Mg₃P₂ (magnesium phosphide) (P3̄m1, no. 164), (112̄0) slab, film 6.2 angstroms in thickness / LAK / calculated smallest direct gap: 1.313 eV; vs experiment: bulk Mg3P2 (Ia-3): band gap 1.6 eV (approximate value)
In₃Ga₄AlP₈ (indium gallium aluminum phosphide) (Pm, no. 6), neutral V(In) (site 1 of 3), pure-element reservoirs, 32-atom supercell / rev-vdW-DF2 (remark: doubtful: it includes the strain energy of another functional's geometry) / formation energy: 3.79 eV
La₂O₂Te (I4/mmm, no. 139), (101) slab, film 11.8 angstroms in thickness / HSE06 hybrid DFT / electron affinity: 1.07 eV
TeS₃ (Im3̄m, no. 229), Se(Te), on 1 of 8 sublattice sites / DFT (PBE) / density of states within about 0.4 eV of the Fermi level: 0.570 states/eV per atom
MgZn₂O₃ (magnesium zinc oxide) (P31m, no. 157), neutral Mg(Zn) (site 2 of 2), supercell of 36 atoms / HSEsol / calculated widest gap near the Fermi level: 3.216 eV / calculated gap between filled and empty levels: 3.216 eV; vs experiment: MgZn2O3 (alloy, P63mc): band gap 3.99 eV (film, optical transmission)
W2S3Se (Cm), sheet, 1 layer / r2SCAN meta-GGA (remark: doubtful: it includes the strain energy of another functional's geometry) / formation energy: -0.85 eV/atom
Sr₃CrN₃ (strontium chromium nitride) (P6₃/m, no. 176) / DFT (PBEsol) / density of states within about 0.4 eV of the Fermi level: 0.285 states/eV per atom
B₂NP (P3m1, no. 156), (112̄0) slab, film 4.3 angstroms in thickness / HSE06@PBE / ionization energy: 5.87 eV
W₄As₃Te₂I₃ (Pm, no. 6), 2D sheet, 2 ML / PBE+D3(BJ) (remark: doubtful) / work function: 4.51 eV
W₂MoGe₂Si₄ (Imm2, no. 44), (010) slab, film 9.8 angstroms in thickness / r2SCAN meta-GGA / work function: 4.90 eV
In₂SeS (P3m1, no. 156), 2D sheet, 1-layer / HSE06@PBE / calculated smallest direct gap: 2.592 eV
WSeTe (Cm), neutral Cu interstitial, 24-atom cell / rVV10 / largest shift of a host atom: 0.275 Å
Cd₂SSe (P4/mmm, no. 123), (110) slab, film 5.5 angstroms in thickness / PET-OMAD-S (machine-learned potential) / surface energy: 0.25 J/m2
TiPtSiGe (Pmn2₁, no. 31), (100) slab, film 5.5 angstroms in thickness / DFT (PBE) / mean distance to the nearest neighbour: 2.492 Å / distance between the film's outermost nuclei: 3.647 Å / shortest distance between two atoms: 2.349 Å
FePt2Ni (Pmmm), (110) surface, 8.6 Å film / DFT (PBEsol) / mean distance to the nearest neighbour: 2.582 Å / distance between the film's outermost nuclei: 6.421 Å / shortest distance between two atoms: 2.563 Å
SiO₂ (C2, no. 5), As(O) (site 5 of 5), on 1 of 24 sublattice sites / DFT-LDA / net spin moment of the cell: 1 μB / largest spin moment on one atom: 0.298 μB
monoclinic HfO2 (P21/c), (001) surface, 7.8 Å film / DFT (PBE) (remark: doubtful: it includes the strain energy of another functional's geometry) / surface energy: 1.45 J/m2
TaNbGa₆ intermetallic (C2/m, no. 12), neutral V(Ga) (next to 8 Ga, 1 Nb and 3 Ta), supercell of 24 atoms / DFT (PBE) / density of states within about 0.4 eV of the Fermi level: 0.313 states/eV per atom
Li2NbBiO6 (R-3), (11-20) surface, 10.5 Å film / DFT (PBE) / electron affinity: 6.28 eV
monoclinic WO₃ (P2₁/c, no. 14), neutral V(O) (site 6 of 6), 32-atom supercell, W-rich conditions / PET-OMAD-S (machine-learned potential) / formation energy: 1.24 eV
MgGeO3 (C2/m) / DFT (PBE) / shortest distance between two atoms: 1.777 Å
SrCaF₄ (strontium calcium fluoride) (P4/mmm, no. 123), (101) slab, film 12.9 angstroms in thickness / PBE0@PBE / calculated band gap: 9.23 eV
WSe2, sheet / HSE06 hybrid DFT / calculated widest gap near the Fermi level: 2.278 eV / calculated gap between filled and empty levels: 2.278 eV
trigonal Te (P3₁21, no. 152), (101̄1) slab, film 5.3 angstroms in thickness / DFT (PBE) / surface energy: 0.44 J/m2
demicheleite-(Cl) (BiSCl) (Pnma), neutral S-on-Cl antisite, 24-atom cell / PBE+D3(BJ) / net spin moment of the cell: 1 μB / largest spin moment on one atom: 0.544 μB
α-NaH₂N / DFT (PBEsol) / formation energy: -0.40 eV/atom; vs experiment: formation enthalpy -123.8 kJ/mol (298.15 K)
Y₂ScGaN₄ (yttrium scandium gallium nitride) (R3m, no. 160) / DFT (PBE) / hole mass (harmonic mean over directions): 0.609 m_e
γ-TiCu (P4/nmm, no. 129) / MACE-MPA-0 (machine-learned potential) / volume: 14.4 Å³/atom; vs experiment: volume 14.22 Å³/atom (diffraction)
InAlN₂ (indium aluminum nitride) (P3m1, no. 156), neutral V(In) (site 1 of 3), pure-element reservoirs, 36-atom supercell / PET-OMat-S (machine-learned potential) / formation energy: 5.87 eV
Mg₃ZnO₄ (magnesium zinc oxide) (Cmmm, no. 65), neutral V(Zn), pure-element reservoirs, 32-atom supercell / PET-OMat-S (machine-learned potential) / formation energy: 4.97 eV
InS (indium sulfide) (P6₃/mmc, no. 194), 2D sheet, 3 ML / PBE+D3(BJ) / mean distance to the nearest neighbour: 2.533 Å / height between the outermost atoms: 21.35 Å / mean spacing of the layers: 8.084 Å
GaB₂N₃ (Imm2, no. 44), S(N) (3-fold site), on 1 of 15 sublattice sites / DFT-LDA (remark: doubtful: it includes the strain energy of another functional's geometry) / substitution energy: 4.35 eV